According to LDA, Rb2PoCl6 [Fm-3m] has a mean atomic volume of 28 Å^3/atom.
According to r²SCAN, vacancy-ordered double perovskite Cs2SnBr6 (remark: without LO-TO splitting) has a highest-frequency Γ mode without LO–TO splitting of 207 1/cm. In experiments on it, the highest zone-centre phonon is 222 cm⁻¹ (298 K, nu3 (t1u) mode).
According to rVV10, AsSeCl [P3m1] (at 2 GPa) has a computed bandgap energy of 0.9 eV.
According to B1WC, ordered Mg0.5Zn0.5O [Pmmn] (+1.5% biaxial strain in the (100) plane) has a computed bandgap energy of 3.8 eV. Experiment gives Mg0.5Zn0.5O (alloy, P63mc) a band gap of 4.5 eV (film).
According to r2SCAN+rVV10+SOC, TaRh2Al3 [P4/mmm] has a mean atomic volume of 14 Å^3/atom.
At the PBEsol level, Ba3Lu2O7 [I4/mmm] (+2% biaxial strain in the (110) plane, other dimensions held) (remark: without LO-TO splitting) shows a highest-frequency Γ mode without LO–TO splitting of 510 1/cm.
At the AM05+SOC level, 1T-VSe2 [P-3m1] shows a density of states N(E) averaged over approximately E_F ± 0.2 eV of 0.626 states/eV per atom, a maximum local spin moment of 0.650 μB and a maximum magnitude of the site-projected orbital moment of 0.006 μB.
At the PET-OMAD-S (machine-learned potential) level, B19 TiNi (remark: doubtful: it relaxed to a cell whose proportions differ from the given one's by over 8%) shows a mean atomic volume of 13 Å^3/atom. In the lab, TiNi (P21/m) shows a volume of 13.73 Å³/atom (diffraction).